First-principles data

At the r2SCAN level, C2 Co1 Th1 [Amm2, orthorhombic] (remark: metallic, and in good metals electrons carry most of the heat) shows a B/G of 2.01, a longitudinal sound velocity of 5.73 km s⁻¹, a transverse elastic wave velocity v_t of 3.13 km s⁻¹, a Debye velocity of 3.49 km s⁻¹, a T_D of 441 K and a theoretical minimum κ_L of 1.2 W/m·K. In experiments on it, the Debye temperature is 449 K (roughly, from the low-temperature heat capacity, on a polycrystal).
According to r2SCAN+rVV10, Bi2 Ce1 S6 Tl3 [C2/m, monoclinic] has a spin splitting between the valence band edges of 1.11 eV and an opposite-spin CBM relative to the overall CBM of 0.03 eV.
According to r2SCAN+U, MnCr2IrO8 [Cmmm] has a volume-specific absorption cross-section σ_abs/V of a small sphere in H₂O (400–700 nm) of 14 μm²/μm³ and a volume-specific absorption cross-section σ_abs/V of a small sphere in H₂O (700–1350 nm) of 7.0 μm²/μm³.
According to r2SCAN, MgIn2Sn2 [P4/mbm] has a Sn 5p orbital occupancy per atom of 2.8 and a Sn 5p-band center vs. E_F (occupied states) of -3.04 eV.
According to r2SCAN, Pd2Cu4Au5 [P-1] has a plasma energy of 6.29 eV, a r.m.s. Fermi speed of 8.97 ×10⁵ m/s, a ρ_0λ product of 11.6 ×10⁻¹⁶ Ω m², a minimum plasma frequency of 5.44 eV, a largest intraband plasma frequency of 6.91 eV and an electrical resistivity times electron mean free path (ρ·λ) for transport along the best axis of 9.84 ×10⁻¹⁶ Ω m².
At the r2SCAN level, Mg5 Pt6 Sn1 [Cmmm, orthorhombic] shows an avg. Bader vol. (Mg) of 5.2 Å3, an avg. Bader vol. (Pt) of 24.8 Å3 and an avg. Bader vol. (Sn) of 15.8 Å3.
According to GW (G0W0@r2SCAN), dehydroxylated pyrophyllite (Al₂Si₄O₁₁) has a computed smallest valence-to-conduction band separation at the same k-point of 7.96 eV, a quasiparticle weight at the valence band maximum of 0.81 and a renormalisation factor Z at the conduction-band minimum of 0.88.
According to r2SCAN, Mo5 V5 W2 [C2/m, monoclinic] has a reflectance trough wavelength of 390 nm and a reflectance at the dip of 54 %.
At the r2SCAN level, Au1 Nb3 Ta6 [P2₁/m, monoclinic] shows a nearest-neighbour spacing d(Ta–Ta) of 2.75 Å, a minimum Ta–Au interatomic distance of 2.77 Å and a minimum Ta–Nb interatomic distance of 2.79 Å.
At the r2SCAN level, Ag1 Ga3 Pd1 [C2/m, monoclinic] shows a Ga 4p orbital occupancy per atom of 2.1 and a Ga 4p-band center vs. E_F (occupied states) of -4.01 eV.
At the r2SCAN level, Au2 Pd1 Sc3 [P4/mmm, tetragonal] shows a spectral width of the hyperbolic regime of 0.00 eV and an average interband ε₂ between 800 and 2500 nm of 17.
According to r2SCAN, Co1 O2 S2 Sr2 Zn1 [P3m1, trigonal] has a S 3p orbital occupancy per atom of 5.2 and a sulfur 3p band centre (filled states only, valence band top at zero) of -3.09 eV.